First-principles data

We ran RPBE on RbLaTi2O6 (P4/mmm, no. 123) and found that its computed band gap is 1.68 eV.
We ran DFT-PBEsol on Al3V3N8 (Pm, no. 6) ((100)-plane biaxial strain: +1.5%, cell clamped out of plane) and found that its computed band gap is 0.44 eV.
We ran GFN1-xTB (tight binding) on GeSi4C5 (Cm) (+1.5% uniaxial strain along [010]) and found that its computed band gap is 2.04 eV.
We ran DFT-PBEsol on Au2Cu2InAl (P-6m2) (on the lattice of Co2Cu2InAl) and found that its computed band gap is 0.00 eV.
We ran rev-vdW-DF2 on InB2N3 (C2/m, no. 12) (remark: doubtful: the gap is so narrow that the bands may be crossed or inverted) and found that its computed band gap is 0.13 eV.
When YScGaN3 (Imm2) is calculated with DFT-PBE, the computed band gap is 0.96 eV.
When Pt3Au5 (P4mm) (on the lattice of Ni3Au5) is calculated with DFT-r2SCAN, the computed band gap is 0.00 eV.
When InGaO3 (Cm, no. 8) (-3.6% uniaxial strain parallel to [010]) is calculated with PBE+D4, the computed band gap is 1.18 eV. Experiment gives unstrained InGaO3 (β-Ga2O3 type, C2/m) a band gap of 3.3 eV (approximate).
We ran B3LYP on SrCdPF (P4/nmm) (on the lattice of BaCdPF) and found that its computed band gap is 2.05 eV.
We ran DFT-PBE on SnGe2Se3 (Cm, no. 8) (under biaxial strain of -0.8% in the (001) plane) and found that its computed band gap is 0.00 eV.
When MgZn2O3 (P63mc, no. 186) (under biaxial strain of +2% in the (10-10) plane) is calculated with PBE+D3, the computed band gap is 1.35 eV. When MgZn2O3 (alloy, P63mc) is measured, the band gap is 3.99 eV (film, optical transmission).
We ran DFT-PBE on cubic perovskite KCrF3 and found that its computed band gap is 0.00 eV.
We ran DFT-HSE06 on ScGeBi3S7 (P3m1, no. 156) and found that its computed band gap is 1.42 eV.
We ran PBEsol0 on Cu8O3S (P-42m, no. 111) and found that its computed band gap is 2.73 eV.
We ran HSE06@PBE on GeCSe4 (Cc, no. 9) (under +3.38% shear between [100] and [010]) and found that its computed band gap is 1.99 eV.
When K2SnBr3I3 (Fmm2, no. 42) is calculated with DFT-r2SCAN, the computed band gap is 0.73 eV.
We ran DFT-PBE on SbIn2Bi3 (P-6m2, no. 187) and found that its computed band gap is 0.00 eV.
When Na4Cl3Br (I4/mmm) (-0.75% biaxial strain in the (100) plane) is calculated with HSE06@PBE, the computed band gap is 5.96 eV.
When AlB3N4 (Imm2, no. 44) (under 1 GPa pressure) is calculated with GFN1-xTB (tight binding) (remark: doubtful: it relaxed to a cell whose proportions differ from the given one's by over 8%), the computed band gap is 0.87 eV.
We ran DFT-PBEsol on cubic BaZrO3 (+2.4% [001] uniaxial strain, lateral dimensions fixed) and found that its computed band gap is 3.00 eV. When unstrained BaZrO3 (cubic perovskite, Pm-3m) is measured, the band gap is 5.3 eV.
When HfZr2Ni3 (Amm2, no. 38) (+3.6% [100] uniaxial strain, lateral dimensions fixed) is calculated with DFT-PBEsol, the computed band gap is 0.00 eV.
We ran GFN1-xTB (tight binding) on Mo4SSe6Te (Pm) (+4.5% uniaxial strain along [010], other dimensions held) (remark: doubtful: it relaxed to a cell whose proportions differ from the given one's by over 8%) and found that its computed band gap is 0.71 eV.
When CrSBr (Pmmn) (-0.8% uniaxial strain along [001]) is calculated with LDA (VWN) (remark: doubtful: the gap is so narrow that the bands may be crossed or inverted), the computed band gap is 0.06 eV. When unstrained CrSBr (FeOCl-type layered, Pmmn) is measured, the band gap is 1.54 eV (scanning tunnelling spectroscopy).
We ran WC on SnSeN2S (I-4m2) and found that its computed band gap is 0.00 eV.